First-principles data

[DFT (r2SCAN)] Be5Al6O14 [P1]: volume per atom = 8.2 Å³/atom
[DFT (r2SCAN)] AlN [Fm-3m, cubic]: volume per atom = 8.2 Å³/atom [experimental value: AlN (P63mc): volume 10.43 Å³/atom (diffraction)]
[DFT (r2SCAN)] Os3IrB4 [P-6m2]: volume per atom = 10.4 Å³/atom
[DFT (r2SCAN)] TiW7 [Im-3m]: volume per atom = 15.8 Å³/atom